Computed values

- CO$_2$ (Pa$\bar{3}$): BEEF-vdW bulk modulus 10 GPa; vs measured: bulk modulus = 8 GPa (from measured speeds of sound)
- CdI2-type VTe$_2$, ε_[0001] = +1%, uniaxial: rev-vdW-DF2 (remark: doubtful) magnetocrystalline anisotropy per atom (positive favours an easy axis over an easy plane) -0.203 meV per atom
- RePd$_2$Co (I4/mmm), lattice fixed to that of MnPd$_2$Co: GGA-PBEsol density of electronic states g(E) within roughly 0.2 eV on either side of the Fermi level 1.188 states/eV per atom, average Fermi velocity 2.958 10⁵ m/s, electron spin polarization in an energy window around E$_F$ -20.62 %, highest spin moment of any atom 0.575 μB, orbital part of the moment on the most strongly magnetic element 0.074 μB
- Hf2ZrCo (Cmc21): GGA-PBEsol calculated band gap 0.0 eV
- Hf$_2$Sn$_3$Te$_{10}$ (P$\bar{3}$m1): HSE06+D3(BJ) calculated band gap 0.0 eV
- MnRh5Au2 (I4/mmm): r²SCAN (remark: not the ground state) enthalpy of formation 0.0 eV per atom
- V$_5$Ru$_3$ (P4/mmm), (001)-plane biaxial strain: +0.75%: PET-OMat-S (machine-learned potential) volume 14 Å3/atom
- In$_4$N$_3$P (Cm), (001)-plane biaxial strain: +1.6%: AM05 calculated band gap 0.0 eV
- Ba$_2$SnGeO$_6$ (P4/mmm): LDA volume 13 Å3/atom
- Ni$_2$CoSn (F$\bar{4}$3m): BEEF-vdW enthalpy of formation 0.0 eV per atom
- Ba$_5$Mg (Cmmm): HSE volume 57 Å3/atom
- H$_2$Hg$_2$O$_3$ (P$\bar{3}$m1), lattice fixed to that of H$_2$Cd$_2$O$_3$: LDA density of electronic states g(E) within roughly 0.2 eV on either side of the Fermi level 0.270 states/eV per atom
- NiAl$_2$ (C2/m): LDA volume 13 Å3/atom
- Rb$_2$MgCdF$_6$ (Fm$\bar{3}$m), (001)-plane biaxial strain: -1%: WC calculated smallest direct gap 4.998 eV
- LuPd5Al4 (P4/mmm): HSE enthalpy of formation -1.0 eV per atom
- ZrNbCN (Pmma), -0.5% biaxial strain in the (001) plane: TM volume 11 Å3/atom
- CaLaSe2 (P4/mmm), -1.5% biaxial strain in the (001) plane: LDA density of electronic states g(E) within roughly 0.2 eV on either side of the Fermi level 0.283 states/eV per atom, average Fermi velocity 8.490 10⁵ m/s, ΔE vs. the undeformed cell 7.268 meV per atom, mean in-plane stress (negative in compression) -3.113 GPa
- Cs$_2$LiMnI$_6$ (P$\bar{3}$m1): r²SCAN density of electronic states g(E) within roughly 0.2 eV on either side of the Fermi level 0.291 states/eV per atom, electron spin polarization in an energy window around E$_F$ 99.37 %, highest spin moment of any atom 4.123 μB
- CrTi$_3$P$_4$ (P2/m): HSE (remark: not the ground state) density of electronic states g(E) within roughly 0.2 eV on either side of the Fermi level 0.383 states/eV per atom, electron spin polarization in an energy window around E$_F$ 0.51 %, highest spin moment of any atom 2.897 μB
- Ti$_4$SnSiN$_2$ (P$\bar{6}$m2): GGA-PBEsol bulk modulus 172 GPa
- V2SSe3 (Pmn21), -1.5% biaxial strain in the (001) plane: HSE highest spin moment of any atom 1.436 μB
- Ca$_5$Ag$_4$Al (P4/mmm): GGA-PBEsol G$_{VRH}$ 19.88 GPa, VRH Young's modulus 51.58 GPa, C$_{11}$ 58.26 GPa, C$_{12}$ 34.27 GPa, C$_{13}$ 34.75 GPa, C$_{33}$ 58.01 GPa
- Ni$_3$GaVSe$_8$ (R3m): PBEsol+DMFT highest long-lived on-site d-electron moment in the paramagnetic (PM) phase 0.193 μB, largest instantaneous d-electron local moment 1.804 μB, quasiparticle mass enhancement 1.290
- BaPtSi$_3$ (I4mm), -4.5% (001) biaxial strain, out-of-plane dimension fixed: PET-OMAD-S (machine-learned potential) lowest zone-centre optic mode frequency (negative when imaginary) 130.0 cm^-1
- NaAgF$_2$ (Pmma): r²SCAN m$_h$* (harmonic average over directions) 2.039 m_e
- B$_5$PAs$_3$Sb (R3m), (10$\bar{1}$0)-plane biaxial strain: +3%: r²SCAN ΔE vs. the undeformed cell 25.90 meV per atom, mean in-plane stress (negative in compression) 9.295 GPa
- PtS$_2$Cl$_6$ (P$\bar{1}$), P = 4 GPa: r2SCAN+rVV10 (remark: doubtful) m$_h$* (harmonic average over directions) 1.997 m_e
- PtCo$_3$Al$_4$ (P4/mmm): MS-B86bl volume 12 Å3/atom
- NiRhF$_6$ (R$\bar{3}$), lattice fixed to that of GeRhF$_6$: HSE magnetic moment 0.4 Bohr magnetons per atom
- Fe$_2$Pt$_7$ (P$\bar{3}$1m): MEAM (force field) volume 14 Å3/atom
- MnF$_2$ (I4/mmm): PBEsol+SOC magnetic moment 0.0 Bohr magnetons per atom
- In$_2$SeS (P$\bar{6}$m2), (0001)-plane biaxial strain: +1%: LDA volume 27 Å3/atom